Calculated properties

Au₄AgIn [C2/m] (under uniaxial strain of -1.6% in the [001] direction) was studied in hybrid DFT (HSE06) (remark: without LO-TO splitting), where its highest-frequency Γ mode without LO–TO splitting equals 153 cm-1. Within EAM (force field), CuAl₄ [R3̄m] is found to have a C44 of 29.64 GPa, an isotropic Poisson ratio (VRH) of 0.336, a longitudinal wave speed cL in a polycrystal of 5.958 km s⁻¹, a S-wave velocity of the polycrystalline material of 2.959 km s⁻¹ and an elastic-constant Debye temperature TD of 394.5 K. IrPS [P2₁3] (under uniaxial strain of +3.6% in the [001] direction) was studied in hybrid DFT (HSE06), where its minimum optical phonon frequency ω_min at the Γ point (imaginary modes negative) equals 136.8 cm-1. Na₂V₂Br₅Cl [Amm2] was studied in PET-OMat-S (machine-learned potential) (remark: not the ground state), where its formation energy equals -1.21 eV atom⁻¹. CdSiBr₆ [R3̄] was studied in r²SCAN+D3(BJ)-ATM, where its average volume per atom equals 26.7 Å^3/atom. Within hybrid DFT (HSE06), Sc3W2Se [Immm] (remark: without LO-TO splitting) is found to have a highest-frequency Γ mode without LO–TO splitting of 370 cm-1. WNbCSn [P6̄m2] was studied in hybrid DFT (HSE06), where its formation energy equals -0.14 eV atom⁻¹. ZrVRu₂ [Fm3̄m] was studied in hybrid DFT (HSE06), where its theoretical bandgap energy equals 0.00 eV. BaMgAg2 [R-3m] was studied in MACE-MPA-0 (machine-learned potential), where its formation energy equals -0.26 eV atom⁻¹. Within DFT (PBEsol), GaAl₂As₃ [P3m1] ((101̄0)-plane biaxial strain: -1%) (remark: without LO-TO splitting) is found to have a highest-frequency Γ mode without LO–TO splitting of 376 cm-1. CuZnScSe3 [Cm] was studied in DFT (r2SCAN), where its mean distance d_avg of the 4 nearest atoms from the Sc site equals 2.576 Å. Zr₄BN₃ [Pm3̄m] was studied in DFT (PBEsol), where its average volume per atom equals 12.3 Å^3/atom. BaMg₂O₃ [Immm] (+1.6% biaxial (100) strain at constant perpendicular cell length) was studied in HSE06+BSE, where its n(589 nm) with excitonic effects equals 2.020. MgWRh₂ [P4/mmm] ((100)-plane biaxial strain: +4.5%) was studied in DFT (r2SCAN) (remark: without LO-TO splitting), where its highest-frequency Γ mode without LO–TO splitting equals 227 cm-1. Within DFT (PBEsol), Sn₂SiGe₃ [Cm] is found to have a formation energy of 0.05 eV atom⁻¹. Within r²SCAN+D4, Ag is found to have a DOS near EF (about ±0.2 eV) of 0.255 states/eV per atom, an average Fermi velocity of 14.79 10⁵ m/s, a directionally averaged bare plasma frequency of 9.366 eV and a mean ρ0 × λ over crystal directions of 8.453 10⁻¹⁶ Ω m². As measured, it has a plasma energy of 9.01 eV (Drude fit by eye to infrared optical constants).